{"formula": "delta-BiB3O6", "xc": "r²SCAN", "bulk modulus [GPa]": 149, "measured": "BiB3O6 (C2): bulk modulus = 38 GPa (high-pressure powder XRD)"}
{"formula": "Zr4FeZn3", "sg": "Im-3m, #229", "xc": "r²SCAN", "bulk modulus [GPa]": 113}
{"formula": "Fe2Co3", "sg": "I4/mmm, #139", "xc": "r²SCAN", "bulk modulus [GPa]": 202}
{"formula": "Sr2Pd2Pt2P3", "sg": "I-4m2, #119", "xc": "r²SCAN", "bulk modulus [GPa]": 118}
{"formula": "MnPd3O6", "sg": "Cmmm, #65", "xc": "r²SCAN+U", "bulk modulus [GPa]": 198}
{"formula": "CaV2O4", "sg": "Fddd", "xc": "r²SCAN+U", "bulk modulus [GPa]": 114}
{"formula": "Ba2YFeO5", "sg": "P21/c, #14", "xc": "r²SCAN+U", "bulk modulus [GPa]": 79}
{"formula": "Cu2ZrSn", "sg": "P63/mmc, #194", "xc": "GGA-PBEsol", "bulk modulus [GPa]": 132}
{"formula": "Zr15WSi16", "sg": "Cm", "xc": "r²SCAN", "bulk modulus [GPa]": 153}
{"formula": "LaSiBr", "sg": "P-3m1, #164", "xc": "r²SCAN+D4", "bulk modulus [GPa]": 29}
{"formula": "Mg8AuBe7Si16P32", "sg": "I-4, #82", "xc": "r²SCAN", "bulk modulus [GPa]": 88}
{"formula": "ZnMn23F48", "sg": "P1, #1", "xc": "r²SCAN+U", "bulk modulus [GPa]": 81}
{"formula": "NiIrSi", "sg": "Pnma, #62", "xc": "r²SCAN", "bulk modulus [GPa]": 250}
{"formula": "ordered Hf0.5Zr0.5", "sg": "P-6m2, #187", "xc": "r²SCAN", "bulk modulus [GPa]": 105}
{"formula": "Zn2NI", "sg": "Pnma, #62", "xc": "r²SCAN+rVV10", "bulk modulus [GPa]": 68}
{"formula": "Ca2Au6Sn", "sg": "P-3m1", "xc": "r²SCAN", "bulk modulus [GPa]": 88}
{"formula": "TiPtZn2", "sg": "Cmcm", "xc": "r²SCAN", "bulk modulus [GPa]": 145}
{"formula": "Co2CuGe2", "sg": "Pnma, #62", "xc": "r²SCAN", "bulk modulus [GPa]": 145}
{"formula": "NiZnGa", "sg": "P42/mmc, #131", "xc": "r²SCAN+rVV10", "bulk modulus [GPa]": 124}
{"formula": "Sc3SbSe2", "sg": "C2/c", "xc": "r²SCAN", "bulk modulus [GPa]": 79}
{"formula": "BiPd2SbS2", "sg": "P21, #4", "xc": "r²SCAN+rVV10", "bulk modulus [GPa]": 98}
{"formula": "HoGa2", "sg": "P6/mmm, #191", "xc": "r²SCAN", "bulk modulus [GPa]": 85}
{"formula": "VSb7As24Te48", "sg": "Cm", "xc": "r²SCAN+rVV10", "bulk modulus [GPa]": 23}
{"formula": "Sr5Si2P", "sg": "I4/mcm, #140", "xc": "r²SCAN+rVV10", "bulk modulus [GPa]": 38}